hybrid DFT (HSE06) gives HfV5 (#164) a calculated E_gap of 0.0 eV. HISS predicts that TiZrIn (#107) has a calculated E_gap of 0.0 eV. hybrid DFT (HSE06) predicts that W2P3 (#187) has a calculated E_gap of 0.0 eV. DFT (LDA) predicts that In4GaP2Sb3 (#160) has a calculated E_gap of 0.0 eV. hybrid DFT (HSE06) predicts that Ni4InSn7 (#215) has a calculated E_gap of 0.0 eV. WC predicts that Pt2Ge (P63/mmc) has a calculated E_gap of 0.0 eV. HSE03 predicts that RuNi2Cu (#187) ((11-20) in-plane biaxial strain of -0.5%) has a calculated E_gap of 0.0 eV. DFT (LDA) gives BeCd2ZnSe4 (#160) (fixed BeCd2ZnS4 cell) a calculated E_gap of 1.0 eV. GLLB-SC predicts that LiIO3 (P63) (at 2.5 GPa) has a calculated E_gap of 5.8 eV. In experiments on LiIO3 (P63) at ambient pressure, the band gap is 4.37 eV (room-temperature experimental gap). DD-PBE0 predicts that SrCaZn2Cl8 (I-4) (+5.4% shear strain between [001] and [110]) has a calculated E_gap of 7.3 eV. DFT-PBEsol gives OsRuFe2P8 (#12) (uniaxial [001] strain of +1%) a calculated E_gap of 0.4 eV. rVV10 predicts that TaS2 (R-3m) (-2.4% uniaxial strain along [1-100], other dimensions held) has a calculated E_gap of 0.0 eV. DFT (LDA) gives CdZnSn (#186) a calculated E_gap of 0.0 eV. hybrid DFT (HSE06) predicts that hafnium indium carbide MAX phase (#194) (at p = 12 GPa) has a calculated E_gap of 0.0 eV. When Hf2InC (211 MAX phase, P63/mmc) at ambient pressure is measured, the band gap is 0 eV (a metal, no gap). DFT (r2SCAN) predicts that ZrZnAlIn (#47) has a calculated E_gap of 0.0 eV. hybrid DFT (HSE06) predicts that BeAg2SnSe4 (#121) has a calculated E_gap of 0.7 eV.